First-principles data

Calculations on a (001)-oriented surface of Au-Cu-Al compound AuCu3Al2 (I41/amd, #141) (thickness t = 23.0 Å) with BEEF-vdW (remark: doubtful: it includes the strain energy of another functional's geometry) yield an E_surf of 1.58 J m-2.

With DFT-PBEsol, we obtain for a (110)-oriented surface of magnesium lanthanum oxide MgLa2O4 (Cmce, #64) (thickness t = 12.5 Å) an E_surf of 1.30 J m-2.

Calculations on a neutral missing In atom in lanthanum indium oxide La6In2O (Fm-3m, #225) (vs. pure elements, 36 atoms/cell) with DFT-HSE06 (remark: doubtful: it includes the strain energy of another functional's geometry) yield a formation enthalpy of 3.45 eV.

With DFT-HSE06, we obtain for a (11-20)-oriented surface of potassium lanthanum sulfide KLaS2 (R-3m, #166) (thickness t = 10.6 Å) a mean NN distance of 2.894 Å, a vertical distance between the film's topmost and bottommost nuclei of 8.562 Å and a min. internuclear distance of 2.752 Å.

With SOGGA11, we obtain for substitutional vanadium on the Sn site in orthorhombic MgSnN2 (1/8 substitution) a total spin moment per cell of 0.925 μB and a largest local magnetic moment (spin contribution) of 0.668 μB.

With DFT-r2SCAN, we obtain for substitutional Rh on the In site in inverse perovskite Ti3InN (1/8 substitution) (remark: doubtful: the moment doesn't fit the electron count, so bands are partly filled on this k-mesh) a total spin moment per cell of 8.871 μB and a largest local magnetic moment (spin contribution) of 0.401 μB.

With DFT-r2SCAN, we obtain for a neutral Ga vacancy (site 1 of 2) in V12Ga3Sn (Pmmm) (32-atom cell, from the pure elements) a formation enthalpy of 3.92 eV.

Calculations on beta-quartz GeO2 with DFT-PBEsol yield a cell volume per atom of 16.4 Å3/atom. In experiments on GeO2 (P42/mnm), the volume is 9.21 Å³/atom (diffraction).

With DFT-r2SCAN, we obtain for a Ga3NP2(100) slab (I-4m2, #119) (thickness t = 7.3 Å) an electron affinity χ of 4.43 eV.

With DFT (LDA), we obtain for substitutional Al on the As site (next to 6 Os and 3 Zr) in zirconium osmium arsenide ZrOsAs (P31m, #157) (1/9 substitution) (remark: doubtful: it includes the strain energy of another functional's geometry) a ΔE_sub of -0.58 eV.

Calculations on a (110)-oriented surface of niobium ruthenium silicide NbRu5Si4 (P4/mmm, #123) (thickness t = 4.1 Å) with DFT-HSE06 yield a N(E) within ~0.2 eV of EF of 0.507 states/eV per atom.

With r²SCAN+rVV10+SOC, we obtain for LN-type ZnTiO3 a computed max. energy gap near EF of 3.248 eV and a computed electronic gap between occupied and empty levels of 3.248 eV. Experiment gives ZnTiO3 (R-3) a band gap of 3.06 eV.

Calculations on Ti3Pd3Ge2Si (P-62m, #189) with DFT-PBEsol yield a formation energy from the elements of -0.81 eV/atom.

Calculations on the Y-Pd-Ag compound Y2Pd5Ag (I4/mmm, #139) with DFT-HSE06 yield a N(E) within ~0.4 eV of EF of 0.138 states/eV per atom.

With DFT-r2SCAN, we obtain for neutral Ga on the Al site (site 1 of 3) in Ca-Cu-Ga-Al compound Ca2CuGa3Al4 (P-4m2, #115) (simulation box of 30 atoms) a N(E) within ~0.4 eV of EF of 0.245 states/eV per atom.

With r²SCAN+SOC, we obtain for La substituting for Lu in LuCuSi (P63/mmc) (1 in 8) a N(E) within ~0.4 eV of EF of 0.348 states/eV per atom.

With DFT-HSE06, we obtain for a (110)-oriented surface of Sc-Ag-Zn compound ScAg8Zn2 (C2/m, #12) (thickness t = 11.9 Å) a computed band gap of 0.00 eV.

With DFT-HSE06, we obtain for a (110)-oriented film of Nb-Pt compound Nb8Pt (thickness ~14 Å, Ti replacing the outermost Nb atoms) a N(E) within ~0.2 eV of EF of 1.019 states/eV per atom.

Calculations on a (001)-oriented surface of strontium copper indium sulfide SrCuInS3 (P21/m, #11) (thickness t = 8.1 Å) with DFT-HSE06 yield an E_surf of 0.38 J m-2.

Calculations on a V4AuC2S(11-20) slab (P-6m2, #187) (thickness t = 4.5 Å) with DFT-r2SCAN yield a work function Φ of 4.37 eV.

With DFT-PBEsol, we obtain for a neutral missing Cr atom (site 2 of 2) in barium strontium chromium oxide Ba2SrCr2O8 (R3m, #160) (vs. pure elements, 26 atoms/cell) a formation enthalpy of 11.54 eV.

Calculations on the niobium oxide NbO (Pm-3m, #221) with DFT-PBEsol yield a cell volume per atom of 12.3 Å3/atom. In the lab, it shows a volume of 12.44 Å³/atom (diffraction).

Calculations on the lanthanum platinum silicide La3PtSi3 (P-1, #2) with DFT-r2SCAN yield a N(E) within ~0.4 eV of EF of 0.633 states/eV per atom.

With evGW@r²SCAN, we obtain for substitutional Te on the Se site (next to 3 Cd and 1 Ga) in AgCd2GaS2Se2 (Cm, #8) (1/8 substitution) a computed max. energy gap near EF of 0.826 eV and a computed electronic gap between occupied and empty levels of 0.826 eV.